With DFT (PBEsol), we obtain for a neutral Mo vacancy in NbMoB4 (space group P6/mmm) (24-atom cell) a DOS near E_F (about ±0.4 eV) of 0.325 states/eV per atom.

With PET-MAD-S 1.6 (machine-learned potential), we obtain for SnPb3SeS3 (space group Pm-3m) a Poisson's ratio (Hill) of 0.289, a polycrystalline longitudinal elastic wave velocity v_l of 3.571 km s⁻¹, a v_t (polycrystal) of 1.944 km s⁻¹ and an elastic Debye temperature θ_D of 215.2 K.

With PET-OMAD-S (machine-learned potential), we obtain for the (10-11) surface of lonsdaleite (C) (space group P63/mmc) (16.4 Å film, hydrogen-capped) a surface energy referenced to the bulk and molecular H2 of -1.002 J/m².

Calculations on a (010)-oriented ottemannite Sn2S3 surface (film thickness 3.8 Å) with HSE06@PBE yield a theoretical direct band gap of 3.098 eV.

With DFT (PBEsol), we obtain for a (010)-oriented Ge2SiC surface (space group Cm) (film thickness 4.7 Å) (remark: doubtful) a DOS near E_F (about ±0.2 eV) of 0.275 states/eV per atom.

Calculations on a (110)-oriented MgHfN2 surface (space group I-42d) (film thickness 5.1 Å) with optB88-vdW yield a conduction band minimum below the vacuum level of 2.5 eV.

With AM05, we obtain for GeSb2Te4 (space group R-3m) a DOS near E_F (about ±0.4 eV) of 0.455 states/eV per atom.

Calculations on an atomically thin sheet of alpha-Hg2MoO4 (2-layer stack) with r²SCAN+rVV10 yield an average electron effective mass of 0.44 mₑ.

Experimentally, BN (cubic, F-43m) has an electron affinity of -0.3 eV. With DFT-LDA, we obtain for a (110)-oriented c-BN surface (film thickness 12.8 Å) a conduction band minimum below the vacuum level of 4.5 eV.

As measured, ZnS (phase not stated) has an ionisation energy of 7.5 eV. Calculations on a (001)-oriented ZnS surface (space group P4_2/mnm) (film thickness 3.8 Å) with r2SCAN meta-GGA yield an IP of 6.7 eV.

With DFT (PBEsol), we obtain for a neutral Al-on-Hf antisite in HfAl3 (space group C2/m) (supercell size: 32 atoms, chemical potential limit: Hf-rich) a ΔE_f of 2.8 eV.

Calculations on an atomically thin sheet of Bi2Te2S with HSE06 hybrid DFT yield an IP of 6.0 eV.

Calculations on Ga substituting for Ge (next to 3 Se) in a sheet of Ge3SSeTe (1 in 12) with r2SCAN meta-GGA (remark: doubtful: it includes the strain energy of another functional's geometry) yield a substitution energy of -0.4 eV.

Calculations on a neutral P-on-As antisite in In2AlGaP3As (space group Amm2) (supercell size: 32 atoms, reference: pure elements) with DFT (PBEsol) yield a ΔE_f of -0.2 eV.

Calculations on TaSSe (space group P63mc) with PBE+D3(BJ) yield an average volume per atom of 20 Å³ per atom.

When bulk InN (wurtzite, P63mc) is measured, the band gap is 0.7 eV (298 K, approximate). With HSEsol, we obtain for a (10-10)-oriented wurtzite InN surface (space group P6_3mc) (film thickness 6.1 Å) a theoretical bandgap energy of 1.3 eV.

Calculations on an I atom occupying a Cl lattice site in rock-salt AgCl (space group Fm-3m) (1-in-16 replacement) with r2SCAN meta-GGA (remark: doubtful: it includes the strain energy of another functional's geometry) yield a substitution energy of 0.5 eV.

Calculations on LiFeP (space group P4/nmm) with SCAN (remark: doubtful) yield a DOS near E_F (about ±0.4 eV) of 0.455 states/eV per atom.

In the lab, TaVO5 (Pnma) shows a volume of 16.19 Å³/atom (diffraction). Calculations on TaVO5 (space group Pmn2_1) with CHGNet 0.3.0 (machine-learned potential) yield an average volume per atom of 13 Å³ per atom.

Calculations on a (11-20)-oriented Ga2Al2N3P surface (space group P3m1) (film thickness 6.6 Å) with DFT-LDA yield an IP of 5.3 eV.

Calculations on In2GaB3N3P3 (space group P31m) with r2SCAN meta-GGA yield a hole eff. mass (directional harmonic avg.) of 0.335 mₑ, a Hill-averaged shear modulus G_H of 93.23 GPa, an E_Hill of 231.3 GPa, a max. Γ phonon freq. (computed cell) of 892.1 cm^-1 and a ΔH_mix relative to InBNP (P3m1) and GaBNP (P3m1) of -3.165 meV/atom.

With DFT (PBEsol), we obtain for TaNbV2O10 (space group Pm) (remark: doubtful: it relaxed to a cell whose proportions differ from the given one's by over 8%) a theoretical bandgap energy of 1.0 eV.

With optB88-vdW, we obtain for Cd3F2Br4 (space group I4/mmm) a theoretical bandgap energy of 1.8 eV.

With DFT (PBE), we obtain for Bi substituting for Ge (site 1 of 2) in HfZrGe2O8 (space group I-4) (1 in 4) a length of lattice vector a of 5.024 Å, a lattice parameter c of 10.71 Å, a mean distance between the dopant and its 4 nearest neighbours of 2.124 Å and a ΔV_atom/V_atom of 5.742 %.